Computed values

[WC] RhPt2 (space group P-3m1), under +1.5% of biaxial strain in the (0001) plane ({111} on the underlying cubic axes): density of states within about 0.4 eV of the Fermi energy = 1.670 states/eV per atom
[r²SCAN] Bi2O2Te (space group I4/mmm), neutral Te interstitial, 25-atom cell: density of states within about 0.4 eV of the Fermi energy = 0.028 states/eV per atom
[WC] orthorhombic PtSi (space group Pnma), (001) surface, 14.9 Å film (remark: doubtful: it includes the strain energy of another functional's geometry): specific surface energy = 1.83 J/m2
[PBEsol] Pt2NiPdSi4 (space group Pm): E_form = -0.67 eV per atom
[PBE+D3(BJ)] As2Se3 (space group P2_1/c), freestanding sheet, layer count 3: ionization potential = 5.03 eV
[PBEsol] Pt2Mo-type VNi2 (space group Immm), (010) surface, 8.8 Å film: electron work function = 4.63 eV
[LDA] ordered HgSe0.75S0.25 (space group P-43m): volume per atom = 27.3 Å^3/atom
[LDA] B20 FeSi (001), film thickness 8.8 Å (remark: doubtful): electron work function = 4.86 eV
[PBEsol] CoNiSi4 (space group R-3m), (11-20) surface, 7.6 Å film: electron work function = 5.03 eV
[LDA] Al2O3, (0001)-cut slab, ~13 Å thick, outermost Al replaced by In: calculated minimum direct band gap = 2.026 eV
[PBE] Cs4SnPb3I12 (space group Pm): average distance from Pb to its 6 nearest neighbors = 3.286 Å, average distance from Sn to its 6 nearest neighbors = 3.249 Å
[PBEsol] ordered In0.4Al0.6As0.4Sb0.6 (space group Cm), neutral Al vacancy (site 1 of 3), 30 atoms per supercell, pure elements as reference (remark: doubtful): energy of formation = 2.60 eV
[r²SCAN] ordered Be5Hf0.5Zr0.5 (space group P6/mmm): density of states within about 0.4 eV of the Fermi energy = 0.223 states/eV per atom
[PBE] AuCd-type MoPt: density of states within about 0.2 eV of the Fermi energy = 0.746 states/eV per atom, mean carrier speed at the Fermi energy = 3.647 10⁵ m/s
[PET-OMat-S (machine-learned potential)] LaCu3Pt2 (space group P6/mmm): θD from the mean sound velocity = 260.5 K
[PBE+D3(BJ)] ordered W0.25Mo0.75S2 (space group P-6m2), Nb at the W position, 1/4 substitution: length of lattice vector a = 3.163 Å, unit-cell edge length c = 23.99 Å, mean distance between the dopant and its 6 nearest neighbours = 2.431 Å, relative change in mean atomic volume = 0.099 %
[PBE] InLiO (110) (space group P4/mmm), film thickness 8.6 Å: density of states within about 0.2 eV of the Fermi energy = 0.163 states/eV per atom
[PBE] VRe2TaO8 (space group Cmmm): density of states within about 0.4 eV of the Fermi energy = 0.415 states/eV per atom, spin polarization around the Fermi energy = 10.77 %, largest on-site spin moment = 1.169 μB
[PBEsol] dhcp Al (10-11), film thickness 7.8 Å: density of states within about 0.2 eV of the Fermi energy = 0.433 states/eV per atom
[RPBE] CuTaO3 (11-20) (space group R-3c), film thickness 7.8 Å: electron affinity χ = 4.00 eV
[PW91] SnSi2 (11-20) (space group P3m1), H-capped slab of thickness 8.3 Å (remark: doubtful: it includes the strain energy of another functional's geometry): surface formation energy with respect to the bulk and H2 molecules = 0.117 J/m2
[PBEsol] GeSi3O8 (space group Cmmm): calculated minimum direct band gap = 3.530 eV
[PBEsol] TiNbO4 (space group Imm2), (100) surface, 3.9 Å film: specific surface energy = 0.50 J/m2
[PBEsol] HfSiC2 (space group P3m1): calculated Eg = 1.19 eV
[PBE0@PBE] BaGa2As2 (010) (space group P2_1/c), film thickness 5.1 Å: calculated minimum direct band gap = 2.175 eV
[PBE] Bi13O20 (space group I23): length of lattice vector a = 10.47 Å [experimental value: a = 10.25 Å (diffraction)]
[PBE] CaSb2 (space group Cmcm), (100) surface, 11.4 Å film: calculated Eg = 0.00 eV [experimental value: bulk CaSb2 (P21/m): band gap = 0 eV (a metal, no gap)]
[PBEsol] TaCu (11-20) (space group R-3m), film thickness 9.7 Å (remark: doubtful): density of states within about 0.2 eV of the Fermi energy = 0.754 states/eV per atom
[PBEsol] ordered Mg0.5Zn0.5O (space group Cm), neutral Zn vacancy, 32-atom simulation cell, +3% equibiaxial strain parallel to (11-20): average outward relaxation of the first-neighbor shell around the defect = 0.427 Å, maximum host-atom displacement = 0.789 Å
[LDA] KHg2, (110)-cut slab, approximately 11 Å thick: electron work function = 3.09 eV
[PBEsol] ZnSiP2 (11-20) (space group R3m), film thickness 7.6 Å: electron affinity χ = 4.82 eV
[PET-OMat-S (machine-learned potential)] ordered Au2As2.5P0.5 (space group Cm): E_form = -0.02 eV per atom